First-principles data

Calculations on Ag2CdSnTe3Se [Cm, #8] with HSE06 yield a theoretical lowest direct bandgap of 0.528 eV. Calculations on ordered K2Se0.5Te0.5 [R-3m, #166] (fixed Rb4SeTe cell) with HSE06 yield a theoretical lowest direct bandgap of 2.464 eV. Calculations on Al2NP [Pmc21, #26] (-3% strain applied along the [010] axis) with HSE06 yield a theoretical lowest direct bandgap of 1.783 eV. With evGW@r2SCAN, we obtain for Te2Se [R3m] (-1.2% biaxial strain in the (0001) plane) a theoretical lowest direct bandgap of 1.019 eV. Calculations on Nb2Ru3Sn2 [R3m] with B3LYP+SOC yield a theoretical lowest direct bandgap of 1.669 eV. Calculations on AgTlS [P3m1, #156] (fixed KTlS cell) with HSE06 yield a theoretical lowest direct bandgap of 1.019 eV. Calculations on PbHgSe2 [P3m1, #156] with MN12-SX yield a theoretical lowest direct bandgap of 0.848 eV. With HSE06, we obtain for stannite-type Cu2ZnGeTe4 a theoretical lowest direct bandgap of 0.573 eV. Calculations on ordered HgS0.4Se0.6 [R3m, #160] with M08-HX yield a theoretical lowest direct bandgap of 2.176 eV. Calculations on BaSi6N8O [Imm2] with HSE06 yield a theoretical lowest direct bandgap of 5.720 eV. With r²SCAN, we obtain for chalcopyrite copper aluminum sulfide [I-42d, #122] (+1% strain applied along the [001] axis) a theoretical lowest direct bandgap of 2.287 eV. Measurements on unstrained CuAlS2 (chalcopyrite, I-42d) find a band gap of 3.5 eV. Calculations on BiGaO3 [Cm, #8] ((001)-plane biaxial strain: -1%) with HSE06 yield a theoretical lowest direct bandgap of 4.106 eV, an E_strained − E_unstrained of 2.004 meV per atom and a mean in-plane stress σ_∥ (positive = tensile) of -2.287 GPa. Calculations on RbNaPH [P3m1, #156] (fixed KNaPH cell) with LDA yield a theoretical lowest direct bandgap of 1.778 eV. With r²SCAN, we obtain for CsMgZn3As3 [Pmm2, #25] a theoretical lowest direct bandgap of 0.613 eV. With WC, we obtain for ordered Cs0.5K0.5CdAs [P4mm, #99] (fixed RbKCd2As2 cell) a theoretical lowest direct bandgap of 0.489 eV. With HISS+SOC, we obtain for orthorhombic perovskite yttrium indium oxide (under 3 GPa pressure) a theoretical lowest direct bandgap of 5.480 eV. With WC, we obtain for Ca2CdTe2S [Immm, #71] a theoretical lowest direct bandgap of 1.528 eV. Calculations on Al2S2Se [I41md, #109] (fixed Ga2S2Se cell) with sX-LDA yield a theoretical lowest direct bandgap of 3.578 eV. With optB86b-vdW, we obtain for Cd2HgZn3Se6 [P3m1] (remark: doubtful: the gap is so narrow that the bands may be crossed or inverted) a theoretical lowest direct bandgap of 0.141 eV. With SCAN, we obtain for InGa5P4As2 [P3m1, #156] a theoretical lowest direct bandgap of 0.734 eV. With HSE06, we obtain for CsTiO6I [P312, #149] ((0001)-plane biaxial strain: -1%) a theoretical lowest direct bandgap of 3.808 eV. With PBE0, we obtain for GaAl2N3 [I-4m2, #119] (-3% strain applied along the [001] axis) a theoretical lowest direct bandgap of 5.338 eV. Experimentally, GaAl2N3 (alloy, P63mc) has a band gap of 4.87 eV (film, optical transmittance and reflectance). Calculations on Ba2LuPO6 [Fm-3m, #225] (fixed Ba2LuSbO6 cell) with HSE06 yield a theoretical lowest direct bandgap of 4.424 eV. Calculations on MgV2O6 [C2/m] (-1.2% uniaxial strain along [100]) with r²SCAN (remark: doubtful: a label or description may not fit the structure that was computed) yield a theoretical lowest direct bandgap of 3.097 eV.